Measurements on bulk PbSe0.5Te0.5 (alloy, Fm-3m) find a band gap of 0.3 eV (300 K, optical gap).
Task: estimate the HSE06 result for a tetragonal Pb2 Se1 Te1(1 1 0) slab in No. 141 (8.9 Å film).
Answer: theoretical band-gap energy 1.52 eV

Task: estimate the r2SCAN result for tetragonal Au4 Pt5 in No. 139.
Answer: theoretical band-gap energy 0.00 eV

Measurements on bulk TiRh (phase not stated) find a band gap of 0 eV (a metal, no gap).
Task: estimate the r2SCAN result for the (001) surface of TiRh in Cmcm (8.5 Å film).
Answer: theoretical band-gap energy 0.00 eV

Q: What does WC give for a cubic C1 Ga2 Nb3(0 0 1) slab in No. 213 (7.0 Å film)?
A: The theoretical band-gap energy is 0.00 eV.

Q: What does r2SCAN give for a trigonal Co1 Ni2 Si5 W1(11$\bar{2}$0) slab in No. 156 (3.7 Å film)?
A: The theoretical band-gap energy is 0.00 eV.

Task: estimate the HSE06 result for monoclinic Al1 C2 Ti3 V1 Zn1 in No. 8.
Answer: theoretical band-gap energy 0.00 eV

Q: What does PBEsol give for a tetragonal Cu2 La1 P2(1 0 0) slab in No. 129 (8.4 Å film)?
A: The theoretical band-gap energy is 0.00 eV.

Task: estimate the r2SCAN result for GaAsO4 in C2221.
Answer: theoretical band-gap energy 4.16 eV

Task: estimate the PBEsol result for a monoclinic Ge1 In1 Te3(0 1 0) slab in No. 11 (4.2 Å film).
Answer: theoretical band-gap energy 0.00 eV

Task: estimate the SG4 result for a monoclinic O4 W1 Y1(0 1 0) slab in No. 15 (10.9 Å film).
Answer: theoretical band-gap energy 0.00 eV

Q: What does HSE06 give for CuAg3Nb4O12 in P1?
A: The theoretical band-gap energy is 1.96 eV.

Q: What does HSE06 give for hexagonal Ge1 Si1 Sn2 in No. 186?
A: The theoretical band-gap energy is 0.40 eV.

Q: What does PBEsol give for rhombohedral Bi2 Cu1 K5 in No. 166?
A: The theoretical band-gap energy is 0.30 eV.

Q: What does HSEsol give for a rhombohedral Mg2 S1 Te4 Zn3(11$\bar{2}$0) slab in No. 160 (6.4 Å film)?
A: The theoretical band-gap energy is 2.61 eV.

Q: What does PBEsol give for a hexagonal Fe3 P1 W2(10$\bar{1}$0) slab in No. 194 (4.1 Å film)?
A: The theoretical band-gap energy is 0.00 eV.

Task: estimate the r2SCAN result for a trigonal Cs2 I3 K1(11$\bar{2}$0) slab in No. 164 (7.9 Å film).
Answer: theoretical band-gap energy 3.98 eV

Task: estimate the r2SCAN result for a (100) film of CaCu9Cd2 (about 8 Å thick, with Ag for the outermost Cd).
Answer: theoretical band-gap energy 0.00 eV

Task: estimate the HSE06 result for orthorhombic Ba1 S3 Sn1 in No. 62.
Answer: theoretical band-gap energy 1.77 eV

Task: estimate the PBEsol result for hexagonal Mo1 Ni3 Pt3 in No. 176.
Answer: theoretical band-gap energy 0.00 eV

Q: What does SCAN+rVV10 give for a tetragonal Co2 Si2 Y1(1 0 0) slab in No. 139 (9.6 Å film)?
A: The theoretical band-gap energy is 0.00 eV.

Task: estimate the vdW-DF3-opt2 result for VMo4Si3 in I4/mcm.
Answer: theoretical band-gap energy 0.00 eV

Q: What does rVV10+SOC give for a nanosheet of rhombohedral uranyl difluoride in No. 166 (2 layers)?
A: The theoretical band-gap energy is 1.74 eV.

Task: estimate the HSE06 result for a tetragonal tin arsenide(1 0 0) slab in No. 107 (9.9 Å film).
Answer: theoretical band-gap energy 0.00 eV

Task: estimate the r²SCAN+SOC result for hexagonal Ge2 Hf3 Ru3 Si1 in No. 189.
Answer: theoretical band-gap energy 0.00 eV